DFT results

DFT (r2SCAN) gives ordered MgLaAgSi$_{1.5}$Ge$_{0.5}$ in C2, No. 5 a V/N of 20.7 Å^3/atom.
DFT (r2SCAN) gives La2AgGa3 in P3m1 a V/N of 24.0 Å^3/atom.
DFT-LDA predicts that Na$_2$MnSnCl$_6$ in R3, No. 146 has a V/N of 23.6 Å^3/atom.
DFT (PBEsol) predicts that NiPt$_2$Fe in P4/mmm, No. 123 has a V/N of 13.2 Å^3/atom.
DFT (r2SCAN) predicts that CsCdAs in P4/nmm, No. 129 has a V/N of 32.0 Å^3/atom.
DFT (PBEsol) gives Ga5P3As2 in Imm2 a V/N of 21.1 Å^3/atom.
r2SCAN+rVV10 predicts that Sc$_4$GeO$_8$ in C2/m, No. 12 has a V/N of 11.8 Å^3/atom.
DFT (r2SCAN) gives ordered Hf$_{0.5}$Zr$_{1.5}$PtN in P3m1, No. 156 a V/N of 15.7 Å^3/atom.
DFT (PBEsol) gives hexagonal Fe$_3$Sn (biaxially strained by +2.4% in the (0001) plane) a V/N of 13.6 Å^3/atom. Measurements on unstrained Fe3Sn (P63/mmc) find a volume of 13.98 Å³/atom (diffraction).
GAM gives full-Heusler HfNi$_2$Sn a V/N of 15.5 Å^3/atom. Experimentally, it has a volume of 15.19 Å³/atom (diffraction).
DFT (PBEsol) predicts that CuAlS2 in P63/mmc has a V/N of 18.2 Å^3/atom. As measured, CuAlS2 (I-42d) has a volume of 18.57 Å³/atom (diffraction).
hybrid DFT (HSE06) predicts that V$_5$Pd in Cmmm, No. 65 has a V/N of 13.3 Å^3/atom.
DFT (PBEsol) gives LiYAuTl in F-43m, No. 216 a V/N of 19.7 Å^3/atom.
DFT (r2SCAN) gives Ca4Zn4Si3Ge in Imm2 a V/N of 21.2 Å^3/atom.
PET-MAD-S 1.6 (machine-learned potential) gives RbZnSb in P6$_3$/mmc, No. 194 a V/N of 33.4 Å^3/atom.
mBEEF predicts that Y$_2$ScInO in P4/mmm, No. 123 has a V/N of 20.6 Å^3/atom.
rigid-ion Morse (force field) gives ordered Mg$_{0.75}$Zn$_{0.25}$O in Pmmm, No. 47 (biaxially strained by +2.4% in the (001) plane) a V/N of 9.7 Å^3/atom.
optB86b-vdW predicts that HfPt2Te6 in R-3 has a V/N of 28.0 Å^3/atom.
hybrid DFT (HSE06) predicts that La$_4$Zr$_4$Bi$_3$Pb in I4mm, No. 107 has a V/N of 29.4 Å^3/atom.
DFT (r2SCAN) predicts that CrNb$_2$CN$_2$ in Immm, No. 71 (biaxially strained by +1.5% in the (010) plane) has a V/N of 10.6 Å^3/atom.
PET-MAD-S 1.6 (machine-learned potential) predicts that InAl2N3 in I-4m2 (+3% uniaxial strain along [110]) has a V/N of 12.1 Å^3/atom.
DFT (r2SCAN) predicts that MoFe2ScN in P4/mmm (remark: not the ground state) has a V/N of 12.8 Å^3/atom.
MACE-MPA-0 (machine-learned potential) gives K$_2$SrCd$_2$S$_4$ in C2/m, No. 12 a V/N of 28.6 Å^3/atom.
HISS gives Zr$_6$In$_2$N in Fm-3m, No. 225 a V/N of 20.1 Å^3/atom.
hybrid DFT (HSE06) predicts that ordered Zn$_{0.25}$Cd$_{0.75}$S$_{0.25}$Te$_{0.75}$ in Cm, No. 8 has a V/N of 31.0 Å^3/atom.
DFT (r2SCAN) predicts that K$_2$H$_6$GeO$_6$ in R-3, No. 148 has a V/N of 9.7 Å^3/atom.
r2SCAN+SOC predicts that SrAgZnGa$_2$ in I-4m2, No. 119 has a V/N of 21.0 Å^3/atom.
vdW-DF3-opt2 gives columbite-type SnO$_2$ a V/N of 12.1 Å^3/atom. Experimentally, SnO2 (P42/mnm) has a volume of 11.92 Å³/atom (diffraction).
DFT (PBEsol) predicts that LaInGa in P3m1, No. 156 has a V/N of 25.8 Å^3/atom.
SevenNet-0+D3(BJ) (machine-learned potential) predicts that ordered CuAlSe$_{0.5}$S$_{0.5}$Te in C2, No. 5 (-1.5% [010] uniaxial strain) has a V/N of 22.9 Å^3/atom.
r2SCAN+D3(BJ) gives InSbS$_3$ in Cmc2$_1$, No. 36 (+2.4% [010] uniaxial strain) a V/N of 24.2 Å^3/atom.
DFT (PBEsol) gives GaAl$_2$N$_3$ in P-3m1, No. 164 (at 8 GPa) a V/N of 8.4 Å^3/atom.